Simulation summary

According to DFT-r2SCAN, the Na_{Mg} defect in chalcopyrite MgSiAs2 (1 in 10) has a lattice constant a of 5.983 Å, a lattice constant c of 10.52 Å, a mean distance from the doped site to its 4 nearest neighbours of 2.745 Å and a change in volume per atom of 0.620 %.
At the DFT-r2SCAN level, P substituting for As (3-fold site) in Ba2PtAs2 (C2/m) (1 in 12) shows a lattice constant a of 12.15 Å, a lattice constant b of 4.290 Å, a lattice constant c of 11.65 Å, a mean distance from the doped site to its 3 nearest neighbours of 2.380 Å and a change in volume per atom of -0.764 %.
At the DFT-r2SCAN level, TiMoPt2Al4 (Pmm2, orthorhombic) shows a lattice constant a of 3.885 Å, a lattice constant b of 3.986 Å, a lattice constant c of 7.919 Å, a density of 8.692 g/cm³, a mean distance to the nearest neighbour of 2.657 Å and a mean distance from Mo to its 12 nearest neighbours of 2.753 Å.
At the DFT-r2SCAN level, In4AlAs4Sb (I-4m2) shows a lattice constant a of 4.316 Å and a lattice constant c of 30.57 Å.
At the DFT-r2SCAN level, HfRuGe (Cc, monoclinic) shows a lattice constant a of 10.04 Å, a lattice constant b of 11.59 Å and a lattice constant c of 6.732 Å.
According to DFT-HSE06, ordered Cd0.25Zn0.75Se0.75Te0.25 (P3m1, trigonal) has a lattice constant a of 4.162 Å, a lattice constant c of 13.84 Å, a density of 5.382 g/cm³, a mean distance to the nearest neighbour of 2.528 Å and a shortest distance between two atoms of 2.474 Å.
According to DFT-r2SCAN, InTe (Fm-3m) has a lattice constant a of 6.229 Å. As measured, it has a = 6.177 Å (298 K).
According to DFT-r2SCAN, the N_{S} defect (next to 4 Cd) in Cd5HgS6 (P2, monoclinic) (1 in 12) has a lattice constant a of 5.803 Å, a lattice constant b of 5.801 Å, a lattice constant c of 9.253 Å, a mean distance from the doped site to its 4 nearest neighbours of 2.188 Å and a change in volume per atom of -3.859 %.